formula & space group & system & measured & method & result \\
\hline
Co$_{2}$La$_{2}$Mg & Cmmm, No. 65 & ε_[001] = +2.4%, uniaxial & - & DFT-PBEsol & lattice parameter a 3.932 Å; lattice parameter b 14.12 Å; c 4.136 Å; density ρ 6.075 g/cm3; avg. NN distance r$_{NN}$ 2.666 Å; shortest Mg–neighbor distance in the first coordination shell 3.011 Å \\
Au$_{2}$KP & I$\bar{4}$2d, No. 122 & -1.5% equibiaxial strain in (001) & - & DFT-r2SCAN & lattice parameter a 5.706 Å; c 14.73 Å; density ρ 6.427 g/cm3; avg. NN distance r$_{NN}$ 2.637 Å; shortest K–neighbor distance in the first coordination shell 3.539 Å; distance from K to its farthest first-shell neighbor 4.035 Å \\
TiHf$_{2}$Te$_{6}$ & C2/m, No. 12 & - & - & rev-vdW-DF2 & lattice parameter a 17.74 Å; lattice parameter b 3.860 Å; c 8.263 Å; density ρ 7.242 g/cm3; avg. NN distance r$_{NN}$ 2.829 Å; cell angle beta (conventional cell) 108.4 degrees \\
SnHgS2 & P3m1 & at 2 GPa & - & DFT-r2SCAN & lattice parameter a 4.054 Å; c 8.031 Å; density ρ 5.570 g/cm3; avg. NN distance r$_{NN}$ 2.583 Å; average nearest-neighbor distance at the 4-coordinate Sn site 2.821 Å \\
Ti$_{3}$SnPb$_{2}$O$_{9}$ & P4/mmm, No. 123 & pressure: 6 GPa & - & DFT-r2SCAN & lattice parameter a 3.895 Å; c 11.68 Å; density ρ 7.689 g/cm3; avg. NN distance r$_{NN}$ 2.106 Å; shortest Ti–neighbor distance in the first coordination shell 1.935 Å; distance from Ti to its farthest first-shell neighbor 1.954 Å \\
Cd$_{6}$MgS$_{7}$ & R3m, No. 160 & - & - & DFT-HSE06 & lattice parameter a 4.147 Å; c 70.82 Å; density ρ 4.360 g/cm3; avg. NN distance r$_{NN}$ 2.526 Å; shortest Cd–neighbor distance in the first coordination shell 2.542 Å; distance from Cd to its farthest first-shell neighbor 2.554 Å \\
SnPb$_{4}$STe$_{4}$ & I4/mmm, No. 139 & - & - & DFT-HSE06 & lattice parameter a 4.535 Å; c 31.86 Å; density ρ 7.551 g/cm3; avg. NN distance r$_{NN}$ 3.098 Å; shortest Sn–neighbor distance in the first coordination shell 3.119 Å; distance from Sn to its farthest first-shell neighbor 3.207 Å \\
GaRu$_{2}$YC & Cmcm, No. 63 & - & - & DFT-PBEsol & lattice parameter a 3.875 Å; lattice parameter b 10.94 Å; c 7.230 Å; density ρ 8.074 g/cm3; avg. NN distance r$_{NN}$ 2.144 Å \\
Zn$_{3}$Cd$_{2}$Mg$_{3}$Se$_{8}$ & Cm, No. 8 & pressure: 12 GPa & - & DFT-PBEsol & lattice parameter a 26.96 Å; lattice parameter b 3.896 Å; c 6.780 Å; density ρ 5.423 g/cm3; avg. NN distance r$_{NN}$ 2.379 Å; average nearest-neighbor distance at the 4-coordinate Se site 2.414 Å \\
Pd3S & Cmcm & - & Pd3S (Ama2): density = 9.57 g/cm³ (single crystal, calculated from measured cell, X-ray) & DFT-r2SCAN & lattice parameter a 7.358 Å; lattice parameter b 5.354 Å; c 6.406 Å; density ρ 9.246 g/cm3; avg. NN distance r$_{NN}$ 2.321 Å; shortest Pd–neighbor distance in the first coordination shell 2.301 Å \\
LaCrO3 & R-3c & - & a = 5.53, c = 13.354 Å (diffraction); LaCrO3 (perovskite, Pnma): density = 6.773 g/cm³ (from unit-cell volume) & DFT-r2SCAN & lattice parameter a 5.534 Å; c 13.28 Å; density ρ 6.756 g/cm3; avg. NN distance r$_{NN}$ 2.063 Å \\
Ni$_{3}$Mn$_{3}$Fe & R3m, No. 160 & ε_[0001] = +0.8%, uniaxial & - & DFT-r2SCAN & lattice parameter a 2.438 Å; c 42.42 Å; density ρ 9.051 g/cm3; avg. NN distance r$_{NN}$ 2.399 Å; shortest Fe–neighbor distance in the first coordination shell 2.356 Å; distance from Fe to its farthest first-shell neighbor 2.508 Å \\